First-principles data

Compound & Space group & System & Functional & Remark & Result & observed \\
\hline
NdOCl & P4/nmm & (001) surface & r²SCAN & 4f levels left out & ionization potential (IP) 7.54 eV & - \\
Cu$_{3}$Ag & P4/nmm & - & r²SCAN & - & net magnetic moment μ 0.00 μ_B/atom & - \\
zinc blende ZnS & - & - & r2SCAN+rVV10 & - & shear modulus 35 GPa; modulus of elasticity 93 GPa & shear modulus 32.3 GPa (sphalerite, isotropic polycrystal average), Young's modulus 87.6 GPa \\
Zn2AuInTe4 & Pmn21 & - & derived from AMSET without the carriers' screening of phonons (r2SCAN's bands fitted to HSE06's, with spin-orbit coupling), and from the phonons' Boltzmann equation (r2SCAN) & - & peak p-type ZT at 600 K with the lattice thermal conductivity scaled from 300 K 0.93 & - \\
LaTa$_{3}$O$_{9}$ & Pnma & - & HSE06 & - & MFP below which phonons contribute 50% of κ$_{lat}$ at 300 K (HSE06, BTE) 11.0 nm; 4ph share of the total scattering rate of heat-carrying phonons at 300 K (HSE06 phonon BTE) 6.6 % & - \\
wurtzite-derived BeSiN$_{2}$ & - & - & r²SCAN & - & maximum directional lattice thermal conductivity at 300 K from the Boltzmann transport equation with r2SCAN 152.57 W/(m K) & - \\
Mg$_{5}$CdS$_{6}$ & C2/m & - & r²SCAN & - & shear modulus 53 GPa; modulus of elasticity 130 GPa & - \\
BeAl$_{2}$SiN$_{4}$ & I$\bar{4}$ & - & r²SCAN & - & enthalpy of formation -1.48 eV/atom & - \\
Mg$_{3}$NiO$_{4}$ & P4/mmm & temperature: 300, grain: 20 & Boltzmann equation in PET-OMat, on a structure that the potential relaxed and DFT didn't & - & directionally averaged lattice contribution to the thermal conductivity at 300 K (MLFF + BTE) 24.99 W/(m K); largest eigenvalue of the κ$_{l}$ tensor at 300 K (MLIP + BTE) 26.00 W/(m K); smallest eigenvalue of κ$_{lat}$ (ML potential, phonon BTE, T = 300 K) 22.96 W/(m K); MLIP-based Boltzmann-transport lattice thermal conductivity anisotropy (highest/lowest direction) at 300 K 1.13; mean phonon thermal conductivity κ$_{ph}$ at 300 K for isotopically pure material (Boltzmann transport, machine-learned force field) 26.26 W/(m K); avg. phonon linewidth/frequency (300 K, BTE, ML potential) 1.17 % & - \\
LiScS$_{2}$ & P6$_{3}$mc & - & G₀W₀@r2SCAN & - & computed smallest direct gap from G0W0 with spin-orbit coupling 4.45 eV; computed difference between the direct and fundamental band gaps (G0W0+SOC) 0.81 eV & - \\
Al$_{2}$O$_{3}$ & C2/m & - & a learned potential, Reuss's bound at 300 K, on a structure that the potential relaxed and DFT didn't & - & Reuss bulk modulus at 300 K from a machine-learning interatomic potential 202.5 GPa & Al2O3 (corundum, R-3c): bulk modulus 251 GPa \\
Co4Ge3Sb6Se3 & R-3 & - & r²SCAN & - & bulk modulus B 88 GPa & - \\
AsPO$_{4}$ & R3 & (10$\bar{1}$1) surface plane & r2SCAN+rVV10 & may be polar & surface formation energy 1.80 J/m² & - \\
MgCdSi2P4 & Pc & - & HSEsol & - & enthalpy of formation -0.38 eV/atom & - \\
Rh2Te & I4/mmm & - & r²SCAN & with spin-orbit coupling & energy above the convex hull of competing phases 46 meV/atom & - \\
Cu$_{2}$HfSe$_{3}$ & C2/m & temperature: 600, bands: hse06, carriers: holes, doping: 19 & perturbation theory (r2SCAN) & - & ε$_{∞}$ used in AMSET 9.9 & - \\
NbIn$_{4}$ & Im$\bar{3}$m & - & r²SCAN & - & volume per atom 27.8 Å3/atom & - \\
Be5NiTe6 & P42/mmc & - & HSE06 & - & computed smallest valence-to-conduction band separation at the same k-point 2.10 eV & - \\
Bi3Re3O11 & Pn-3 & gap: HSE06, wavelength: 248, period: 100, width: 30, height: 150 & Meep, on r2SCAN & - & extinction ratio of the wire grid at 248 nm 32.2 dB; 248 nm transmittance as a wire-grid polarizer 45 % & - \\
Sc5Zr2TiN8 & I4/mmm & - & r²SCAN & - & net magnetic moment μ 0.00 μ_B/atom & - \\
TlTaSe3 & Pnma & - & HSE06 & - & computed band-gap energy 0.63 eV & - \\
Dy$_{2}$IrAu & Fm$\bar{3}$m & - & r²SCAN & - & phonon-limited resistivity at 300 K along the most conductive direction (r2SCAN) 13.89 μΩ·cm; resistivity anisotropy ρ$_{max}$/ρ$_{min}$ (r2SCAN) 1.00; phonon contribution to the resistivity at 77 K (Ziman formula, r2SCAN meta-GGA) 3.13 μΩ·cm; r2SCAN relative temperature coefficient of the electron-phonon resistivity, d(ln ρ)/dT, at 300 K 0.340 % per K; r2SCAN Drude scattering time τ at 300 K 10.4 fs; r2SCAN plasma frequency 5.83 eV & - \\
ScRuNOF6 & Aea2 & - & optB86b-vdW & - & net magnetic moment μ 0.00 μ_B/atom & - \\
Mo2Zn3Ga & P63/mmc & (11-21) surface & r²SCAN & - & surface formation energy 1.82 J/m² & - \\
Na$_{4}$Al$_{3}$Ge$_{3}$O$_{12}$Br sodalite & - & - & r²SCAN & - & enthalpy of formation -2.40 eV/atom & - \\
TiSn$_{3}$O$_{8}$ & Immm & - & Boltzmann equation in the hybrid HSE06 & - & proportion of lattice thermal conductivity due to interband phonon tunnelling at 300 K (Boltzmann transport, HSE06) 2.02 %; max/min LTC anisotropy at 300 K (DFT-HSE06 + BTE) 1.50; lowest principal lattice thermal conductivity (LTC) at 300 K from an HSE06 phonon BTE calculation 17.27 W/(m K); mean phonon Γ/ω (HSE06, 300 K) 1.4 %; average κ$_{L}$ at 300 K (HSE06, BTE) 20.95 W/(m K) & - \\
BiAsO$_{3}$ & P2$_{1}$/m & - & a calculation of effective masses (r2SCAN on HSE06's structure, without spin-orbit coupling) & - & m*$_{DOS}$,e 0.69 m_0; valence-band DOS effective mass 2.35 m_0; average effective mass of holes 1.16 m_0; minimum energy separation to the next conduction band for states near the CBM 0.94 eV; smallest principal value of the conduction-band effective mass tensor 0.39 m_0; largest principal value of the conduction-band effective mass tensor 1.45 m_0 & - \\
HgTe$_{9}$ & C2 & - & HSE06 & - & computed band-gap energy 1.06 eV & - \\
In8TeS7 & R3m & - & HSE06 & - & computed band-gap energy 1.58 eV & - \\
InAl$_{4}$N$_{5}$ & P2$_{1}$ & (100) surface plane & r2SCAN+rVV10 & - & surface formation energy 2.34 J/m² & - \\
Cr$_{2}$SiTe$_{4}$ & Fd$\bar{3}$m & - & r²SCAN & - & computed band-gap energy 0.00 eV & - \\
BiInS3 & Pnma & carriers: electrons & HSE06 & - & HSE06 electron effective mass along the lightest direction 0.33 m_0; largest principal electron effective mass (HSE06) 1.31 m_0; assured electron DOS mass m$_{de}$ calculated with the HSE06 hybrid functional 0.62 m_0; electron complexity factor (HSE06) 1.1; assured electron complexity factor (HSE06) 1.1; minimum same-k energy spacing from the lowest conduction band to the next near the conduction band minimum in HSE06 0.45 eV & - \\